{"compound": "tetragonal Hg4BeSe5", "space_group": "I-4, #82", "system": "-0.8% isotropic strain within the (100) plane", "method": "r2SCAN meta-GGA", "atomic volume [A^3/atom]": 26.4}
{"compound": "orthorhombic SbNO", "space_group": "I212121, #24", "method": "r2SCAN meta-GGA", "atomic volume [A^3/atom]": 20.0}
{"compound": "SiC", "space_group": "P3m1", "method": "PET-OMAD-S (machine-learned potential)", "atomic volume [A^3/atom]": 10.3, "lab value": "SiC (51-layer polytype, R3m): volume 10.34 Å³/atom (diffraction)"}
{"compound": "orthorhombic ordered In0.625Ga0.375As", "space_group": "Pmm2, #25", "system": "Pmm2 chemical order, 38% hetero-pairs", "method": "SevenNet-l3i5 (machine-learned potential)", "atomic volume [A^3/atom]": 27.4}
{"compound": "rhombohedral MnLa2CaO6", "space_group": "R-3, #148", "method": "GGA-PBEsol", "atomic volume [A^3/atom]": 12.8}
{"compound": "monoclinic Bi3La4Te", "space_group": "P2/c, #13", "method": "GGA-PBEsol", "atomic volume [A^3/atom]": 34.6}
{"compound": "trigonal AlIn3NAs3", "space_group": "P3m1, #156", "method": "HSE06 hybrid DFT", "atomic volume [A^3/atom]": 23.5}
{"compound": "tetragonal AlCoFe2C", "space_group": "P4/mmm, #123", "method": "GGA-PBEsol", "atomic volume [A^3/atom]": 10.1}
{"compound": "orthorhombic AlGa4InAs6", "space_group": "Pmm2, #25", "method": "r2SCAN meta-GGA", "atomic volume [A^3/atom]": 23.7}
{"compound": "orthorhombic AlNi2Mg2", "space_group": "Immm, #71", "method": "BEEF-vdW", "atomic volume [A^3/atom]": 15.7}
{"compound": "rhombohedral Al2Ga3InN6", "space_group": "R3, #146", "system": "-1% isotropic strain within the (11-20) plane", "method": "PET-OMat-S (machine-learned potential)", "atomic volume [A^3/atom]": 11.8}
{"compound": "TaRuNiSi3", "space_group": "R3m", "method": "GGA-PBEsol", "atomic volume [A^3/atom]": 14.9}
{"compound": "monoclinic C18H8N4O2", "space_group": "P21/c, #14", "system": "2 GPa", "method": "HSE06+D3(BJ)", "atomic volume [A^3/atom]": 8.9, "lab value": "C18H8N4O2 (P21/c) at ambient pressure: volume 10.16 Å³/atom (296 K, diffraction)"}
{"compound": "tetragonal Au", "space_group": "I4/mmm, #139", "method": "MS2", "atomic volume [A^3/atom]": 17.0, "lab value": "Au (Fm-3m): volume 16.88 Å³/atom (293 K, diffraction)"}
{"compound": "trigonal WZrSe2Te2", "space_group": "P-3m1, #164", "method": "rev-vdW-DF2", "atomic volume [A^3/atom]": 24.5}
{"compound": "Sr2Mo2CP2", "space_group": "C2/m", "system": "+1% biaxial strain in the (100) plane", "method": "MACE-MPA-0 (machine-learned potential)", "atomic volume [A^3/atom]": 20.2}
{"compound": "monoclinic ReMo2S4Se2", "space_group": "Cm, #8", "system": "-0.75% isotropic strain within the (001) plane", "method": "rev-vdW-DF2", "atomic volume [A^3/atom]": 18.4}
{"compound": "CoAlY", "space_group": "Pnma", "method": "PET-OMat-S (machine-learned potential)", "atomic volume [A^3/atom]": 18.0}
{"compound": "K3Na2AuO2Te", "space_group": "P-4m2", "method": "GGA-PBEsol", "atomic volume [A^3/atom]": 26.4}
{"compound": "orthorhombic Zn3Pt3La2", "space_group": "Amm2, #38", "method": "optB88-vdW", "atomic volume [A^3/atom]": 20.2}
{"compound": "monoclinic Sc4P2Se3", "space_group": "C2/m, #12", "method": "SevenNet-0 (machine-learned potential)", "atomic volume [A^3/atom]": 22.9}
{"compound": "rock-salt SnTe", "space_group": "Fm-3m", "method": "PET-MAD-S 1.6 (machine-learned potential)", "atomic volume [A^3/atom]": 32.6, "lab value": "volume 31.11 Å³/atom (diffraction)"}
{"compound": "tetragonal VNbO5", "space_group": "P4/nmm, #129", "system": "uniaxial [001] strain of +2%", "method": "GGA-PBEsol", "atomic volume [A^3/atom]": 13.4}
{"compound": "Zr2TiCo3Cu6", "space_group": "Fmmm", "system": "-0.8% biaxial strain in the (001) plane", "method": "r2SCAN meta-GGA", "atomic volume [A^3/atom]": 12.9}
{"compound": "PdGeS", "space_group": "Pca21", "method": "GGA-PBEsol", "atomic volume [A^3/atom]": 16.8}
{"compound": "tetragonal CoLaGeN", "space_group": "P4/nmm, #129", "method": "vdW-DF3-opt2", "atomic volume [A^3/atom]": 15.7}
{"compound": "Zr3SSe3Te2", "space_group": "P3m1", "system": "+2.4% biaxial strain in the (0001) plane", "method": "rev-vdW-DF2", "atomic volume [A^3/atom]": 27.5}
{"compound": "orthorhombic Au3W", "space_group": "Pmmn, #59", "system": "uniaxial [010] strain of -0.75%", "method": "PET-OMat-S (machine-learned potential)", "atomic volume [A^3/atom]": 17.3}
{"compound": "monoclinic Sn2Pb5S7", "space_group": "C2/m, #12", "system": "2 GPa", "method": "GGA-PBEsol", "atomic volume [A^3/atom]": 24.4}
{"compound": "VAl4", "space_group": "Im-3m", "method": "r2SCAN meta-GGA", "atomic volume [A^3/atom]": 19.9}
{"compound": "WMoC", "space_group": "Pca21", "system": "+1.6% uniaxial strain along [001]", "method": "r2SCAN meta-GGA", "atomic volume [A^3/atom]": 12.6}
{"compound": "hexagonal Ga5FeY3", "space_group": "P-62m, #189", "method": "SevenNet-l3i5 (machine-learned potential)", "atomic volume [A^3/atom]": 19.6}